DFT results

Within r2SCAN, a Ge atom occupying a Sc lattice site in B1 ScN (1 out of 27) is found to have a cell parameter a of 4.485 angstrom, an average nearest-neighbor distance at the 6-coordinate dopant site of 2.153 angstrom and a per-atom volume change ΔV/V0 of -0.870 %.

Within r2SCAN, P substituting for O (site 3 of 3) in Ba4AgAuO6 (Cmcm) (1 in 12) is found to have a cell parameter a of 13.44 angstrom, a unit-cell parameter b of 5.949 angstrom, a cell length c of 11.58 angstrom, a mean shortest interatomic distance from the doping site of 2.282 angstrom and a per-atom volume change ΔV/V0 of 5.215 %.

Within r2SCAN, tetragonal FeSi2 (iron silicide) (P4/mmm) is found to have a cell parameter a of 2.680 angstrom and a cell length c of 5.106 angstrom. In experiments on it, a = 2.69, c = 5.134 Å (tetragonal).

Within r2SCAN, tetragonal As1 La1 O1 Rh1 (P4/nmm) is found to have a cell parameter a of 4.112 angstrom, a cell length c of 8.625 angstrom, a calculated density of 7.576 g/cm3, an avg. NN distance rNN of 2.413 angstrom and a min. internuclear distance of 2.383 angstrom. Measurements on As1 La1 O1 Rh1 (P4/nmm) find a = 4.123 Å.

Within r2SCAN, orthorhombic Zr3Se2 (zirconium selenide) (Fmmm) is found to have a cell parameter a of 5.130 angstrom, a unit-cell parameter b of 5.133 angstrom, a cell length c of 17.00 angstrom, a calculated density of 6.405 g/cm3, an avg. NN distance rNN of 2.763 angstrom and an avg. distance from Se to its 5 NNs of 2.764 angstrom.

Within r2SCAN, BaMg2AuZn (I4mm) is found to have a cell parameter a of 4.558 angstrom and a cell length c of 12.29 angstrom.

hexagonal NbTe2 (niobium telluride) (P-6m2) was studied in r2SCAN+D3(BJ), where its cell parameter a equals 3.687 angstrom, its cell length c equals 27.14 angstrom, its calculated density equals 7.236 g/cm3, its avg. NN distance rNN equals 2.794 angstrom and its mean spacing of neighbouring layers equals 6.784 angstrom. In the lab, NbTe2 (hexagonal) shows a density of 7.6 g/cm³ (298 K).

Within r2SCAN, a Cd atom occupying an Au lattice site in cubic BaAuGe (barium gold germanide) (P2_13) (1 out of 8) is found to have a cell parameter a of 6.973 angstrom, an average nearest-neighbor distance at the 3-coordinate dopant site of 2.637 angstrom and a per-atom volume change ΔV/V0 of 1.430 %.

Within HSE06, CsRb4I5 (Immm) is found to have a cell parameter a of 5.312 angstrom, a unit-cell parameter b of 7.537 angstrom, a cell length c of 26.61 angstrom, a calculated density of 3.458 g/cm3, an avg. NN distance rNN of 3.725 angstrom and a min. internuclear distance of 3.705 angstrom.

Within r2SCAN, rhombohedral Al5 As5 B2 P2 (R3m) is found to have a cell parameter a of 3.799 angstrom and a cell length c of 65.88 angstrom.

A N atom occupying a S lattice site in zinc blende HgS (1 out of 16) was studied in r2SCAN, where its cell parameter a equals 5.871 angstrom, its average nearest-neighbor distance at the 4-coordinate dopant site equals 2.186 angstrom and its per-atom volume change ΔV/V0 equals -2.887 %.

Within HSE06, Ru substituting for Ti in β-Al2TiO5 (Cmcm) (1 in 6) is found to have a cell parameter a of 3.603 angstrom, a unit-cell parameter b of 9.352 angstrom, a cell length c of 9.634 angstrom, an average nearest-neighbor distance at the 6-coordinate dopant site of 1.980 angstrom and a per-atom volume change ΔV/V0 of 0.447 %.

Within r2SCAN, a Se atom occupying an At lattice site (2-fold site) in a sheet of At3 La1 (1 out of 24) is found to have a cell parameter a of 4.505 angstrom, a unit-cell parameter b of 10.40 angstrom, a distance between the outermost atomic planes of 5.059 angstrom, an average nearest-neighbor distance at the 2-coordinate dopant site of 2.838 angstrom and an areal strain based on area per atom of -0.995 %.

Within r2SCAN, AgCu3 (Imma) is found to have a cell parameter a of 3.688 angstrom, a unit-cell parameter b of 3.774 angstrom, a cell length c of 14.88 angstrom, a calculated density of 9.574 g/cm3, an avg. NN distance rNN of 2.551 angstrom and a min. internuclear distance of 2.482 angstrom.

monoclinic intermetallic Mg3ScZr2 (C2/m) was studied in r2SCAN, where its cell parameter a equals 19.98 angstrom, its unit-cell parameter b equals 3.162 angstrom and its cell length c equals 10.14 angstrom.

Within r2SCAN, a Sb atom occupying a P lattice site (site 3 of 4) in monoclinic As1 In3 P2 (Pm) (12.5% Sb doping) is found to have a cell parameter a of 7.382 angstrom, a unit-cell parameter b of 4.263 angstrom, a cell length c of 10.44 angstrom, an average nearest-neighbor distance at the 4-coordinate dopant site of 2.748 angstrom and a per-atom volume change ΔV/V0 of 2.800 %.

An As atom occupying a Zn lattice site (site 2 of 3) in wadsleyite-type Zn2SiO4 (1 out of 8) was studied in r2SCAN, where its cell parameter a equals 5.868 angstrom, its unit-cell parameter b equals 11.61 angstrom, its cell length c equals 8.521 angstrom, its average nearest-neighbor distance at the 6-coordinate dopant site equals 2.204 angstrom and its per-atom volume change ΔV/V0 equals 4.474 %.

A Ge atom occupying an In lattice site in a sheet of In1 O3 Sb1 (1 out of 6) was studied in PBEsol, where its cell parameter a equals 5.360 angstrom, its distance between the outermost atomic planes equals 4.188 angstrom, its average nearest-neighbor distance at the 6-coordinate dopant site equals 2.066 angstrom and its areal strain based on area per atom equals -1.395 %.

Within r2SCAN, Al substituting for Sn in Hf3C2Sn (P63/mmc) (1 in 6) is found to have a cell parameter a of 3.318 angstrom, a cell length c of 19.67 angstrom, an average nearest-neighbor distance at the 12-coordinate dopant site of 3.179 angstrom and a per-atom volume change ΔV/V0 of -0.546 %.

Within r2SCAN, a Pb atom occupying an Al lattice site in elpasolite Rb2NaAlF6 (1 out of 4) is found to have a cell parameter a of 8.469 angstrom, an average nearest-neighbor distance at the 6-coordinate dopant site of 2.184 angstrom and a per-atom volume change ΔV/V0 of 7.824 %.

Within r2SCAN, Mg substituting for In (site 2 of 2) in In2Ga6AsSb7 (P1) (1 in 6) is found to have a cell parameter a of 4.350 angstrom, a unit-cell parameter b of 4.351 angstrom, a cell length c of 28.88 angstrom, an average nearest-neighbor distance at the 4-coordinate dopant site of 2.729 angstrom and a per-atom volume change ΔV/V0 of -0.422 %.

monoclinic intermetallic SrCu2In5 (C2/m) was studied in r2SCAN, where its cell parameter a equals 11.57 angstrom, its unit-cell parameter b equals 7.798 angstrom, its cell length c equals 4.391 angstrom, its calculated density equals 7.135 g/cm3, its avg. NN distance rNN equals 2.728 angstrom and its β (conventional cell) equals 112.1 deg.

A W atom occupying a Zn lattice site in chalcopyrite ZnSnAs2 (1 out of 8) was studied in r2SCAN, where its cell parameter a equals 5.885 angstrom, its cell length c equals 11.80 angstrom, its average nearest-neighbor distance at the 4-coordinate dopant site equals 2.418 angstrom and its per-atom volume change ΔV/V0 equals 0.948 %.

Within r2SCAN, a H atom occupying an O lattice site (site 3 of 3) in orthorhombic Ta2O5 (tantalum oxide) (Cmmm) (5% H doping) is found to have a cell parameter a of 3.859 angstrom, a unit-cell parameter b of 13.03 angstrom, a cell length c of 3.847 angstrom, an average nearest-neighbor distance at the 2-coordinate dopant site of 2.008 angstrom and a per-atom volume change ΔV/V0 of 0.215 %.

MgAl2O4 spinel (Fd-3m) was studied in PBEsol, where its cell parameter a equals 8.106 angstrom. Experiment gives MgAl2O4 (Fd-3m) a = 8.08 Å (fcc, 298 K).

A Cr atom occupying a Mn lattice site in tetragonal intermetallic MnNi6Ga (P4/mmm) (1 out of 4) was studied in PBEsol, where its cell parameter a equals 3.516 angstrom, its cell length c equals 6.995 angstrom, its average nearest-neighbor distance at the 12-coordinate dopant site equals 2.447 angstrom and its per-atom volume change ΔV/V0 equals -0.366 %.

orthorhombic intermetallic SrPtZn (Pnma) was studied in r2SCAN, where its cell parameter a equals 7.426 angstrom, its unit-cell parameter b equals 4.519 angstrom and its cell length c equals 7.774 angstrom.

A Sc atom occupying a Ti lattice site in Ti2AlC MAX phase (P6_3/mmc) (1 out of 16) was studied in r2SCAN, where its cell parameter a equals 3.068 angstrom, its cell length c equals 13.79 angstrom, its average nearest-neighbor distance at the 3-coordinate dopant site equals 2.230 angstrom and its per-atom volume change ΔV/V0 equals 1.392 %.

rhombohedral intermetallic TiTa2NbMo4 (R-3m) was studied in r2SCAN, where its cell parameter a equals 4.533 angstrom and its cell length c equals 22.14 angstrom.

V substituting for S in RbCrS2O8 (P-3) (1 in 6) was studied in HSE06, where its cell parameter a equals 4.909 angstrom, its cell length c equals 8.523 angstrom, its average nearest-neighbor distance at the 4-coordinate dopant site equals 1.693 angstrom and its per-atom volume change ΔV/V0 equals 2.921 %.

Within PBEsol, a Si atom occupying an O lattice site (site 1 of 2) in h-WO3 (P6/mmm) (11.1% Si doping) is found to have a cell parameter a of 7.461 angstrom, a cell length c of 3.767 angstrom and a per-atom volume change ΔV/V0 of 0.829 %.

Within PBEsol, a Mn atom occupying a Fe lattice site (site 1 of 2) in tetragonal intermetallic TaFe2Pt (I-4m2) (1 out of 18) is found to have a cell parameter a of 3.724 angstrom, a cell length c of 7.797 angstrom, an average nearest-neighbor distance at the 12-coordinate dopant site of 2.686 angstrom and a per-atom volume change ΔV/V0 of 0.223 %.